First-principles data

When PbCdTl2Br6 (space group R3) is calculated with DFT-PBEsol, the atomic volume is 34.3 Å³ per atom.
When nitrogen (space group Cmcm) is calculated with HSE06+D3 (remark: doubtful: two programs disagree under rev-vdW-DF2), the atomic volume is 21.3 Å³ per atom.
We ran PET-MAD-S 1.6 (machine-learned potential) on akimotoite (MgSiO3) (space group R-3) (-1.5% uniaxial strain along [1-100]) and found that its atomic volume is 8.7 Å³ per atom. Experiment gives unstrained MgSiO3 (R-3) a volume of 8.75 Å³/atom (diffraction).
We ran DFT-PBEsol on pyroxene-type GaBiO3 (+1.5% biaxial strain in the (010) plane) and found that its atomic volume is 14.1 Å³ per atom.
We ran r²SCAN+rVV10 on Pt3Ta (space group Pm-3m) and found that its atomic volume is 15.5 Å³ per atom. When Pt3Ta (Pmmn) is measured, the volume is 15.39 Å³/atom (diffraction).
We ran BEEF-vdW on ScRbF2Cl2 (space group P4/mmm) and found that its atomic volume is 24.5 Å³ per atom.
When IrWO4 (space group I41md) is calculated with DFT-r2SCAN, the atomic volume is 11.1 Å³ per atom.
When Ga5PAs3Sb (space group Imm2) is calculated with DFT-PBEsol, the atomic volume is 23.2 Å³ per atom.
We ran optB88-vdW on SnSrS2 (space group P4/mmm) and found that its atomic volume is 26.2 Å³ per atom.
We ran HSE06+D3(BJ) on Ti2HfSe6 (space group R-3) and found that its atomic volume is 21.4 Å³ per atom.
When BaRhZn2 (space group R-3m) is calculated with HSE03+SOC, the atomic volume is 24.0 Å³ per atom.
We ran DFT-r2SCAN on YLi3As2 (space group C2/m) and found that its atomic volume is 17.5 Å³ per atom.
We ran SCAN on Al7AuSr2 (space group P-4m2) and found that its atomic volume is 21.4 Å³ per atom.
We ran DFT-HSE06 on Zr2CaSrO6 (space group Imm2) and found that its atomic volume is 13.4 Å³ per atom.
When ScAl2N3 (space group P-6m2) (+1.5% uniaxial strain along [1-100]) is calculated with DFT-HSE06, the atomic volume is 11.1 Å³ per atom.
We ran vdW-DF-cx on InBSb2 (space group P-4m2) (+1% uniaxial strain along [100]) and found that its atomic volume is 26.2 Å³ per atom.
We ran DFT-PBEsol on Sc2SeS (space group P6_3/mmc) and found that its atomic volume is 18.2 Å³ per atom.
We ran SevenNet-0 (machine-learned potential) on Cu5Pd (space group P-62m) and found that its atomic volume is 12.4 Å³ per atom.
When LiRb5SOTe (space group P4mm) is calculated with SevenNet-l3i5 (machine-learned potential), the atomic volume is 40.4 Å³ per atom.
When La2Ag3Al (space group Cm) is calculated with DFT-PBEsol, the atomic volume is 23.1 Å³ per atom.
When Sn3Si4Ge2C3 (space group Cm) is calculated with DFT (LDA), the atomic volume is 17.7 Å³ per atom.
When SrAg2SiTe4 (space group I222) is calculated with PET-OMat-S (machine-learned potential), the atomic volume is 31.6 Å³ per atom.
When 1T-NbSe2 (space group P-3m1) is calculated with GFN1-xTB (tight binding), the atomic volume is 17.3 Å³ per atom. Measurements on NbSe2 (P-6m2) find a volume of 22.24 Å³/atom (diffraction).
We ran AM05 on Zn2Cd2S3Se (space group Pmm2) and found that its atomic volume is 22.9 Å³ per atom.